We ran MACE-MPA-0 (machine-learned potential) on TaRu₄Au (F4̄3m) (lattice fixed to that of TaFe₄Au) and found that its polycrystalline P-wave velocity is 7.100 km/s, its v_t (polycrystal) is 2.967 km/s and its θ_D from elastic constants is 421.5 K.
We ran DFT (r2SCAN) on Y₄V₃GaO₁₂ (P1̄) and found that its formation enthalpy is -3.26 eV per atom.
When Pb₃Zn₂Se₂Te₃ (R3m) is calculated with DFT (r2SCAN), the formation enthalpy is -0.45 eV per atom.
We ran DFT-PBEsol on MoInO₂ (R3̄m) and found that its DOS near E_F (about ±0.2 eV) is 0.451 states/eV per atom and its Fermi-surface average of v_F is 5.871 10⁵ m/s.
When CaCo₂Ge₂ (I4/mmm) is calculated with r2SCAN+rVV10, the formation enthalpy is -0.42 eV per atom.
We ran r2SCAN+D3(BJ)-ATM on Zn2P2O7 (P21/c) (remark: doubtful: it includes the strain energy of another functional's geometry) and found that its formation enthalpy is -2.20 eV per atom. As measured, Zn2P2O7 (C2/c) has a formation enthalpy of -600 kcal/mol (single crystal, 298.15 K).
When Co3CuAl3 (R3m) (+3% uniaxial strain along [0001], other dimensions held) is calculated with hybrid DFT (HSE06), the DOS near E_F (about ±0.2 eV) is 0.334 states/eV per atom, the spin polarisation in the vicinity of the Fermi level is -25.56 % and the largest on-site spin moment is 2.092 μ_B.
When Mg₂Au₂Ga (Immm) is calculated with WC (remark: doubtful: it includes the strain energy of another functional's geometry), the formation enthalpy is -0.46 eV per atom.
When LaBi (Fm3̄m) is calculated with DFT-PBEsol, the crystal density is 8.197 g/cc, the mean nearest-neighbor separation is 3.278 Å, the lattice parameter along the a axis is 6.557 Å and the average of the 6 shortest interatomic distances from the La site is 3.278 Å. As measured, it has a = 6.578 Å (NaCl type).
We ran r2SCAN+rVV10 on Y4Hf3Ti3O18 (Cm) (remark: doubtful: it includes the strain energy of another functional's geometry) and found that its formation enthalpy is -3.70 eV per atom.
When Cd2Mg2SSe3 (P3m1) is calculated with PET-OMAD-S (machine-learned potential), the formation enthalpy is -0.91 eV per atom.
When AuCu₂Sn₃ (P6₃/mmc) is calculated with hybrid DFT (HSE06), the DOS near E_F (about ±0.4 eV) is 0.261 states/eV per atom.
We ran SevenNet-0 (machine-learned potential) on LuRu₂GeSi (I4mm) and found that its formation enthalpy is -0.78 eV per atom.
When Y₄Ag₃Zn (P4/mmm) (biaxial ε_∥ = +1%, (001) plane) is calculated with DFT (r2SCAN), the volume is 23.7 A^3/atom.
We ran DFT (LDA) on Ge4SiC3 (Pmm2) and found that its calculated energy gap is 0.24 eV.
We ran BEEF-vdW on Cu₂SiTe₃ (Cm) (Cm atomic arrangement) (remark: doubtful: it includes the strain energy of another functional's geometry) and found that its E − E(Cc ordering) is 64.87 meV/atom.
When Pu₄As₃P (Pm3̄m) (biaxial ε_∥ = +0.5%, (001) plane) is calculated with DFT (r2SCAN) (remark: doubtful: the cells may be in different spin or electronic states, so their differences needn't come from the stated change), the net magnetization is 2.50 μ_B/atom.
We ran DFT (r2SCAN) on NiWO4 (P2/c) and found that its lattice parameter along the a axis is 4.586 Å, its lattice constant b is 5.663 Å, its c is 4.920 Å, its crystal density is 7.968 g/cc, its mean nearest-neighbor separation is 1.883 Å and its cell angle beta (conventional cell) is 90.06 degrees. In the lab, it shows a = 4.599, c = 4.907 Å (monoclinic wolframite, diffraction, on the paper's own axes).
When In₅Ga₃As₈ (C2/m) (lattice fixed to that of In₅Ga₃Sb₈) is calculated with r2SCAN+rVV10, the DOS near E_F (about ±0.4 eV) is 0.414 states/eV per atom.
We ran DFT-PBEsol on hexagonal ZnS (starting from the wurtzite structure) (remark: without LO-TO splitting) and found that its maximum zone-center phonon frequency (no LO-TO splitting) is 337 cm-1. In the lab, ZnS (F-43m) shows a highest zone-centre phonon of 277 cm⁻¹ (Raman scattering at room temperature).
We ran hybrid DFT (HSE06) on Cs₂Rb₂AgAuP₂ (C2) (+2.4% [010]/[100] shear strain) and found that its average electron effective mass is 0.46 m_0.
We ran DFT (r2SCAN) on Hf₄TiMo (Amm2) (under an applied pressure of 4 GPa) and found that its distance from molybdenum to the furthest atom in its first coordination sphere is 2.913 Å and its relative change in volume ΔV/V_0 is -3.101 %.
When YHBrI (P-3m1) is calculated with PET-MAD-S 1.6+D3(BJ) (machine-learned potential) (remark: without LO-TO splitting), the maximum zone-center phonon frequency (no LO-TO splitting) is 1018 cm-1.
We ran PBEsol+U on a nanosheet of CrOCl (+0.5% in-plane uniaxial strain perpendicular to the shortest lattice vector) and found that its ionization potential (IP) is 6.90 eV.